Co₂Cu₄Al₉ (P-3m1)
functional: r2SCAN meta-GGA
average volume per atom: 14.1 A^3/atom

La₄Ag₃Au (P4/mmm), at a pressure of 1 GPa
functional: BEEF-vdW
average volume per atom: 28.0 A^3/atom

Co3Pt2 (P-3m1), -1.5% biaxial strain in the (0001) plane
functional: DFT (PBEsol)
average volume per atom: 12.4 A^3/atom

NiSi2 (Fm-3m), -1.5% biaxial strain in the (001) plane
functional: r2SCAN meta-GGA
average volume per atom: 12.9 A^3/atom
measured: unstrained NiSi2 (Fm-3m): volume 13.17 Å³/atom (diffraction)

Si4AsN3O2 (P1), P1 order with 54% unlike pairs
functional: r2SCAN meta-GGA
average volume per atom: 13.5 A^3/atom

Ga₂GeO₅ (Pnnm), at a pressure of 20 GPa
functional: DFT (PBEsol)
average volume per atom: 10.9 A^3/atom

NbMoWSSe₅ (Cm)
functional: rev-vdW-DF2
average volume per atom: 20.4 A^3/atom

MgGeIn2Sb2O8 (Cm)
functional: r2SCAN meta-GGA
average volume per atom: 15.6 A^3/atom

Ba2CaTaS6 (C2/m)
functional: r2SCAN meta-GGA
average volume per atom: 25.9 A^3/atom

NaSrHfNbO6 (F-43m)
functional: SevenNet-0 (machine-learned potential)
average volume per atom: 13.6 A^3/atom

CaMg3La2Ir4 (C222)
functional: DFT (PBEsol)
average volume per atom: 21.1 A^3/atom

Co₃PdGe₄ (C2/m)
functional: SevenNet-0 (machine-learned potential)
average volume per atom: 14.0 A^3/atom

CuAuSn (I4/mmm), +2.4% strain applied along the [100] axis
functional: SevenNet-l3i5 (machine-learned potential)
average volume per atom: 19.0 A^3/atom

YTaN₂O (Pmc2₁), at a pressure of 20 GPa
functional: DFT (PBEsol)
average volume per atom: 11.4 A^3/atom

IrCoPb₂ (P4/mmm)
functional: MACE-MPA-0 (machine-learned potential)
average volume per atom: 18.9 A^3/atom

SnGe (P2₁)
functional: DFT-LDA
average volume per atom: 24.2 A^3/atom

W₄Mn₃ (R-3m)
functional: SevenNet-0 (machine-learned potential)
average volume per atom: 14.6 A^3/atom

Ag₇Zr₆F₃₁ (R-3), -0.5% strain applied along the [11-20] axis
functional: PET-OMat-S (machine-learned potential)
average volume per atom: 13.1 A^3/atom
measured: unstrained Ag7Zr6F31 (R-3): volume 12.61 Å³/atom (diffraction)

Sn₃GeSi₈ (Cm), -0.75% strain applied along the [001] axis
functional: GFN1-xTB (tight binding)
average volume per atom: 26.1 A^3/atom

Be₂Zn₅S₅Se₂ (R3m)
functional: r2SCAN meta-GGA
average volume per atom: 19.0 A^3/atom

K₂BaMnV₂O₈ (P-3m1), (11-20) biaxial strain, ε = +2%
functional: MACE-MPA-0 (machine-learned potential)
average volume per atom: 16.0 A^3/atom
measured: unstrained K2BaMnV2O8 (P-3m1): volume 15.02 Å³/atom (293 K, diffraction)

Au₅Cu₃ (I4mm), at a pressure of 2 GPa
functional: MACE-MPA-0 (machine-learned potential)
average volume per atom: 15.7 A^3/atom

Fe₅Hg (Cmmm)
functional: DFT (PBEsol)
average volume per atom: 12.6 A^3/atom

La₂Sb (I4/mmm), (001) biaxial strain, ε = +1.2%
functional: r2SCAN meta-GGA
average volume per atom: 33.6 A^3/atom
measured: unstrained La2Sb (I4/mmm): volume 32.32 Å³/atom (diffraction)

BaSrTl₂I₆ (R3)
functional: mBEEF
average volume per atom: 51.9 A^3/atom

InScSe₂ (P4/mmm)
functional: DFT-LDA
average volume per atom: 22.1 A^3/atom

TiMnPd6 (P4/mmm)
functional: r2SCAN meta-GGA
average volume per atom: 14.8 A^3/atom

Mn₂Rh₃Ge (P-3m1), at a pressure of 9 GPa
functional: SevenNet-0 (machine-learned potential)
average volume per atom: 13.4 A^3/atom

Cs₂GeCl₂At₂ (I4/mmm)
functional: r2SCAN meta-GGA
average volume per atom: 40.6 A^3/atom

BaRh₃Zn₂ (P6/mmm), (0001) biaxial strain, ε = -2.4%
functional: vdW-DF-C09
average volume per atom: 17.2 A^3/atom

3R beta-CuCNS
functional: DFT (PBEsol)
average volume per atom: 16.6 A^3/atom
measured: CuCNS (Pbca): volume 16.53 Å³/atom (diffraction)

W2Mn3Au (P63/mmc)
functional: r2SCAN meta-GGA
remark: doubtful
average volume per atom: 13.4 A^3/atom